Computed values

When CuZr2Ge in P4/mmm, no. 123 is calculated with N12, the energy of formation is -0.47 eV/atom.
When ZnCdMg2O4 in Cm, no. 8 ((001) biaxial strain, ε = +0.5%) is calculated with PBEsol, the calculated band gap is 1.34 eV.
When Fe2In3 in P-3m1 is calculated with WC, the calculated band gap is 0.00 eV.
We ran PBEsol on NaK2RbBr4 in P2/m, no. 10 and found that its bulk modulus is 16 GPa.
When silicon monoarsenide (SiAs) in R-3m, no. 166 is calculated with rVV10, the volume is 23.6 Å³/atom.
We ran HSE06 on kagome iron monogermanide and found that its volume is 15.6 Å³/atom. In experiments on FeGe (P213), the volume is 12.89 Å³/atom (diffraction).
We ran LDA on Fe5W in P-62m, no. 189 and found that its density of states within about 0.2 eV of the Fermi level is 1.179 states/eV per atom.
When WMo2Ta3B6 in C2, no. 5 is calculated with r2SCAN, the density is 12.65 g/cm³, the mean distance to the nearest neighbour is 2.111 Å, the lattice constant a is 7.022 Å, the lattice constant b is 8.552 Å, the lattice constant c is 4.486 Å and the β of the conventional cell is 106.6 °.
We ran HSE06 on NaLiAgP in F-43m and found that its calculated smallest direct gap is 0.737 eV.
When AuPtMo2 in Cmmm, no. 65 is calculated with PBEsol, the bulk modulus is 272 GPa.
We ran vdW-DF-cx on AlGaInSb3 in Cc, no. 9 and found that its calculated band gap is 0.25 eV.
When diarsenic triselenide (As2Se3) in C2/m, no. 12 (-1.5% [010] uniaxial strain) is calculated with rVV10, the energy relative to the unstrained cell is 1.414 meV/atom and the uniaxial stress, positive in tension is -1.222 GPa.